Simulation summary

Q: What does HLE16 give for CuS2C2O6F6 (P-1) (-1.5% uniaxial strain along [010])?
A: The largest local magnetic moment (spin contribution) is 0.565 μB.

Task: estimate the HSE result for CuAgB₂Se₄ (I4̄) (+0.5% biaxial strain in the (001) plane).
Answer: V/N 18.1 Å^3/atom

Task: estimate the SCAN result for β-Mo₂N.
Answer: V/N 11.9 Å^3/atom
In the lab, it shows a volume of 11.76 Å³/atom (diffraction).

Task: estimate the GGA-PBEsol result for CaIn₂I₄ (C2/m).
Answer: lowest Γ-point phonon frequency excluding acoustic modes (imaginary reported as negative) 27.52 cm⁻¹

Q: What does HISS give for Al₃Mo₂Cu (P4/mmm)?
A: The computed band gap is 0.00 eV.

Q: What does GGA-PBEsol give for Ti₃ZnIn₂ (P4/mmm)?
A: The elastic modulus C33 is 154.3 GPa, the elastic modulus C44 is 91.23 GPa, the VRH Poisson's ratio is 0.284, the isotropic aggregate VP is 5.191 km/s, the transverse wave speed cT in a polycrystalline solid is 2.852 km/s and the elastic-constant Debye temperature TD is 366.5 K.

Q: What does MS2 give for TlMgSbBr₆ (P3̄1c) (remark: doubtful: it includes the strain energy of another functional's geometry)?
A: The energy relative to the P312 ordering is -0.024 meV per atom.

Q: What does LDA give for PtAg (R3̄m) (-0.5% biaxial strain in the (0001) plane)?
A: The average DOS within approximately ±0.2 eV of the Fermi level is 0.708 states/eV per atom and the average Fermi velocity is 5.136 10⁵ m/s.

Q: What does WC give for pyrite PtN₂ (+1.6% biaxial strain in the (001) plane) (remark: doubtful)?
A: The electron effective mass m* is 0.64 m_e.

Q: What does MACE-MPA-0 (machine-learned potential) give for BaLiBi (P6₃/mmc)?
A: The elastic modulus C44 is 21.55 GPa, the VRH Poisson's ratio is 0.197, the isotropic aggregate VP is 3.014 km/s, the transverse wave speed cT in a polycrystalline solid is 1.852 km/s and the elastic-constant Debye temperature TD is 189.0 K.

Task: estimate the r²SCAN result for hexagonal perovskite BaNiO₃ (+2% biaxial strain in the (11-20) plane, other dimensions held) (remark: doubtful).
Answer: electron effective mass m* 1.54 m_e

Task: estimate the PET-OMat-S+D3(BJ) (machine-learned potential) result for In3Ga5Se5S3 (P3m1) (-1.5% biaxial strain in the (0001) plane).
Answer: V/N 24.6 Å^3/atom